Computed values

ordered ZnSi0.75Ge0.25O3 [P-1] (7.5 GPa) was studied in HSE06, where its volume equals 8.3 Å³ per atom.
Within PBEsol, ordered In0.6Ga0.4Sb [C2/m] is found to have a volume of 25.7 Å³ per atom.
Fe3AlInSi3 [P-1] (+2% biaxial strain parallel to (001)) was studied in PBEsol, where its volume equals 13.1 Å³ per atom.
Within LDA, L12 LaSn3 [Pm-3m] is found to have a volume of 25.8 Å³ per atom. When LaSn3 (Pm-3m) is measured, the volume is 27.17 Å³/atom (diffraction).
AgCuSnTe3 [P2_1/m] ([100] axis strained uniaxially by +1.6%) was studied in r2SCAN, where its volume equals 26.8 Å³ per atom.
Within PBEsol, Ta6CrMo5 [Immm] (+1.5% biaxial strain parallel to (010)) is found to have a volume of 16.3 Å³ per atom.
Within r2SCAN, Au6Mn5 [Immm] (remark: not the ground state) is found to have a volume of 17.2 Å³ per atom.
SrGe3Te4 [Pm] was studied in MACE-MPA-0 (machine-learned potential), where its volume equals 30.7 Å³ per atom.
RuCo8 [I4/mmm] was studied in MACE-MPA-0 (machine-learned potential), where its volume equals 11.3 Å³ per atom.
Co2N [P4_2/mnm] was studied in BLYP, where its volume equals 9.8 Å³ per atom. In experiments on Co2N (Pnnm), the volume is 9.52 Å³/atom (diffraction).
Within rev-vdW-DF2, YLuCl2Br4 [C2] (-0.75% biaxial strain in the (001) plane) is found to have a volume of 32.1 Å³ per atom.
ordered AlAs0.5Sb0.5 [Aem2] was studied in PBEsol, where its volume equals 25.9 Å³ per atom.
Co5Pd4 [I4/mmm] was studied in PBEsol, where its volume equals 12.4 Å³ per atom.
Within PBEsol, Co4In3Ni3 [P3m1] is found to have a volume of 14.2 Å³ per atom.
InGa6Sb5As2 [R3m] (-1.5% biaxial strain parallel to (0001)) was studied in PBEsol, where its volume equals 27.1 Å³ per atom.
Ni2MnSb [P4/mmm] was studied in PET-OMat-S (machine-learned potential), where its volume equals 14.4 Å³ per atom. As measured, Ni2MnSb (Fm-3m) has a volume of 13.50 Å³/atom (diffraction).